Computed values

In4BrClI2 (space group Cm), at 1.5 GPa | PBEsol (remark: without LO-TO splitting) | highest-frequency Γ mode without LO–TO splitting 122 cm^-1
Fe6GeSi (space group P4/mmm), -1% biaxial strain in the (001) plane | SevenNet-0 (machine-learned potential) | total energy per atom referenced to zero strain 1.109 meV per atom | average in-plane stress (σxx + σyy)/2 (tensile > 0) -1.539 GPa
cubic perovskite lead titanate | SevenNet-0 (machine-learned potential) | V/N 12.5 Å³/atom [measured: PbTiO3 (P4mm): volume 12.63 Å³/atom (diffraction)]
HfZrGe₂O₈ (space group I4̄) | SevenNet-0 (machine-learned potential) | arithmetic mean of the Voigt and Reuss shear moduli 79.62 GPa | polycrystalline Young's modulus (Hill) 211.9 GPa | c11 365.5 GPa | c12 164.3 GPa | c13 134.2 GPa | c33 296.3 GPa
delta-WN (space group P-6m2) | PET-OMAD-S (machine-learned potential) | V/N 10.1 Å³/atom [measured: volume 10.23 Å³/atom (diffraction)]
Hg₄SSeTe₂ (space group P3m1) | PET-OMat-S (machine-learned potential) | c44 11.81 GPa | ν_VRH 0.343 | polycrystalline longitudinal elastic wave velocity vl 2.734 km/s | polycrystalline shear wave velocity 1.337 km/s | θD from elastic constants 139.5 K
HfZr₂TiSi₄ (space group Pm), +3% biaxial (001) strain at constant perpendicular cell length | WC | calculated bandgap energy 0.00 eV
indium (space group Pm3̄m) | r²SCAN | nearest-neighbor distance averaged over all atoms 3.042 angstrom | unit-cell parameter a 3.042 angstrom | ⟨dNN⟩ (In site, 6-fold coordination) 3.042 angstrom
InGaN₂ (space group Cm) | RPBE | hole eff. mass (directional harmonic avg.) 0.160 m₀
Cs2TlInBr6 (space group Fm-3m), at 1.5 GPa | PBE | calculated minimum vertical band gap 2.141 eV
HfTi₂VO₈ (space group P4̄m2) | HSE06 | magnetic moment per atom 0.08 μ_B/atom
InGa3S4 (space group P3m1), on the lattice of InGa3Se4 | PBE+D3(BJ) | c33 7.03 GPa | c44 5.45 GPa | ν_VRH 0.129
GeFCl (space group P4/nmm) | LDA | V/N 15.5 Å³/atom
Ni₃Cu₃Sn₂ (space group Pm), biaxially strained by +3% in the (001) plane | LDA | DOS within ~0.2 eV of EF 0.514 states/eV per atom | total energy per atom referenced to zero strain 16.21 meV per atom | average in-plane stress (σxx + σyy)/2 (tensile > 0) 6.674 GPa
scandium niobate (space group P4̄m2), using the YNbO₄ cell parameters | PBEsol (remark: doubtful) | hole eff. mass (directional harmonic avg.) 1.671 m₀
IrCuAl₃ (space group P3m1), biaxially strained by -1.2% in the (101̄0) plane | PBEsol | DOS within ~0.2 eV of EF 0.205 states/eV per atom
Si₂GeSn (space group R3m), biaxially strained by +3% in the (101̄0) plane | LDA | DOS within ~0.2 eV of EF 0.083 states/eV per atom
B2 TiPd | r²SCAN (remark: doubtful: the cell is unstable against strain in DFT) | c11 161.7 GPa | c12 171.7 GPa | c44 44.16 GPa
Hf₃Nb₄C₃N₄ (space group Cm) | r²SCAN | E_f -1.30 eV/atom
WSeTe, sheet, +4.5% biaxial strain in its plane | PBE (remark: without LO-TO splitting) | highest-frequency Γ mode without LO–TO splitting 259 cm^-1
WSiC2 (space group P3m1), +1.2% biaxial strain in the (10-10) plane | PBE | c-axis lattice parameter 11.28 angstrom | ρ 8.228 g/cm³ | nearest-neighbor distance averaged over all atoms 1.956 angstrom | shortest W–X distance (X in the first shell) 2.038 angstrom | longest W–X distance (X = first-shell neighbor) 2.139 angstrom | εzz (z normal to the (101̄0) plane) -0.767 %
Ca₃HgO₄ (space group P4/mmm) | SevenNet-l3i5 (machine-learned potential) | wavenumber of the lowest-lying optical phonon at the Brillouin zone centre (negative if imaginary) 77.26 cm^-1
BiInSe₃, isolated sheet, under an in-plane biaxial strain of +0.8% | PBE | total energy per atom referenced to zero strain 0.994 meV per atom | average in-plane stress (tensile positive) 0.676 N/m
InGaP₂ (space group P4/mmm) | LAK | calculated bandgap energy 0.00 eV [measured: InGaP2 (alloy, F-43m): band gap 1.9 eV (295 K)]